First-principles data

* beta-CdP2 (P43212): PBE+D3 (remark: of the electrons alone, at long wavelengths) optical index n 3.15, Δn 0.0920; vs measured: refractive index 3.281 (single crystal, at 632.8 nm, along c, 293 K)
* BaCuB2O5 (C2): revPBE+D3 (remark: of the electrons alone, at long wavelengths) optical index n 2.00, Δn 0.541
* GdFeO3 (Pnma): DFT-PBEsol (remark: of the electrons alone, at long wavelengths) optical index n 3.80, Δn 0.295
* KTP-type TlTiO(PO4): DFT-PBE (remark: of the electrons alone, at long wavelengths) optical index n 2.11, Δn 0.0722
* spinel MnFe2O4 (Fd-3m): HSE06+D3 (remark: D3 may have made this false; of the electrons alone, at long wavelengths) optical index n 2.32, Δn 0.000; vs measured: refractive index 2.3 (jacobsite, at 589 nm)
* chalcostibite CuSbS2 (Pnma): PBE+D3 (remark: of the electrons alone, at long wavelengths) optical index n 3.86, Δn 0.196
* LiI (Fm-3m): DFT (LDA) (remark: of the electrons alone, at long wavelengths) optical index n 2.12, Δn 0.000; vs measured: refractive index 1.955 (at 589 nm, 298 K)
* orthorhombic LaGaO3 (Pnma): r2SCANh (remark: of the electrons alone, at long wavelengths) optical index n 2.10, Δn 0.0341
* NaBa4Sb3O12 (Im-3m): RPBE (remark: of the electrons alone, at long wavelengths) optical index n 2.10, Δn 0.000
* CuN3 (I41/a): HSEsol (remark: of the electrons alone, at long wavelengths) optical index n 1.95, Δn 0.887
* NaCl-type CsF: DFT (LDA) (remark: of the electrons alone, at long wavelengths) optical index n 1.59, Δn 0.000; vs measured: refractive index 1.472 (cubic, single crystal, at 1000 nm, 298 K)
* MgTe2O5 (Pbcn): DFT-PBE (remark: of the electrons alone, at long wavelengths) optical index n 2.11, Δn 0.143
* columbite CoNb2O6, at the r2SCAN+D4 geometry: DFT-HSE06 (remark: on the structure from r²SCAN+D4, of the electrons alone, at long wavelengths) optical index n 2.24, Δn 0.120
* melilite-type Ca2ZnSi2O7: PBE0 (remark: of the electrons alone, at long wavelengths) optical index n 1.66, Δn 0.00845; vs measured: refractive index 1.6718 (hardystonite, at 589 nm, in the basal plane)
* magnesite (MgCO3): revPBE+D3 (remark: of the electrons alone, at long wavelengths) optical index n 1.66, Δn 0.195; vs measured: refractive index 1.65 (magnesite, orientation-averaged, visible, relative to air), size of the birefringence 0.2 (magnesite, at 589 nm)
* rhombohedral KIO3 (R3m): DFT (LDA) (remark: of the electrons alone, at long wavelengths) optical index n 2.17, Δn 0.195; vs measured: KIO3 (triclinic, P1): refractive index 1.6959 (single crystal, at 589 nm, least principal value, 298 K)
* fluorite-type SrCl2: r2SCANh (remark: of the electrons alone, at long wavelengths) optical index n 1.64, Δn 0.000; vs measured: refractive index 1.6
* Be3Al2Si6O18 (P6/mcc): revPBE (remark: of the electrons alone, at long wavelengths) optical index n 1.59, Δn 0.00480; vs measured: refractive index 1.598 (beryl, at 589 nm), size of the birefringence 0.006 (beryl, at 589 nm, uniaxial negative)
* cryolite (Na3AlF6): RPBE (remark: of the electrons alone, at long wavelengths) optical index n 1.35, Δn 0.00153; vs measured: refractive index 1.35 (at 5000 nm), size of the birefringence 0.001 (cryolite, monoclinic, at 589 nm, maximum birefringence)
* Sr(NO3)2 (Pa-3), based on the r2SCAN crystal structure: DFT-PBEsol (remark: on the structure from r²SCAN, of the electrons alone, at long wavelengths) optical index n 1.61, Δn 0.000; vs measured: refractive index 1.5878 (cubic, at 589 nm)
* B2 CsI: revPBE (remark: of the electrons alone, at long wavelengths) optical index n 1.71, Δn 0.000; vs measured: refractive index 1.8 (298 K, Tl-activated)
* B1 KF, geometry optimized at the r²SCAN+rVV10 level: DFT-r2SCAN (remark: of the electrons alone, at long wavelengths) optical index n 1.40, Δn 0.000; vs measured: refractive index 1.361 (at 589 nm)
* BaTi4O9 (Pmmn): DFT (LDA) (remark: of the electrons alone, at long wavelengths) optical index n 2.41, Δn 0.0883; vs measured: refractive index 2.38 (orthorhombic, at 589 nm, least principal value)
* rock-salt MgS (Fm-3m), based on the r2SCAN crystal structure: r2SCAN with independent particles and HSE06's gap, at long wavelengths optical index n 2.25, Δn 0.000; vs measured: refractive index 2.271 (B1, at 589 nm)